Calculated properties

- RuCo2NiSi8 (space group Pmmm): DFT (LDA) (remark: doubtful: it includes the strain energy of another functional's geometry) formation energy from the elements -0.5 eV per atom
- indium monosulfide, free-standing 2D crystal: DFT-PBE lowest zone-center optical phonon frequency (negative if imaginary) 42.54 cm⁻¹
- GeTe (space group Fm-3m), on the lattice of MnTe: DFT-r2SCAN electronic density of states at the Fermi level N(E_F) 0.012 states/eV per atom, Hill shear modulus 49.86 GPa, VRH Young's modulus 118.6 GPa, elastic stiffness constant C11 193.1 GPa, elastic stiffness constant C12 -0.98 GPa, elastic stiffness constant C44 30.83 GPa; vs lab value: unstrained GeTe (R3m): shear modulus = 20 GPa (resonant ultrasound spectroscopy at room temperature), Young's modulus = 50.9 GPa (resonant ultrasound spectroscopy at room temperature)
- AlBAs2 (space group P-4m2): DFT-r2SCAN mean atomic volume 18 Å3/atom
- MnCoPd2 (space group Pmmm), under uniaxial strain of +1% in the [001] direction, other dimensions fixed: DFT-PBE DOS near E_F (about ±0.2 eV) 0.834 states/eV per atom, mean Fermi speed 3.062 10⁵ m/s, spin polarization ratio near the Fermi energy -63.18 %, maximum site-projected spin moment 3.642 μ_B, strain energy E_s 1.205 meV atom⁻¹, σ (uniaxial, tension positive) 2.611 GPa
- Ni3In2Sb2 (space group C2/m): DFT-PBE DOS near E_F (about ±0.2 eV) 0.493 states/eV per atom
- Li8HfO6 (space group R-3), under uniaxial strain of +3% in the [0001] direction, other dimensions fixed: DFT-PBE effective mass of electrons 0.65 m₀
- Rb2FBr (space group P4/mbm), -1% uniaxial strain along [100]: DFT-r2SCAN (remark: doubtful) directionally averaged hole effective mass (harmonic mean) 1.084 m₀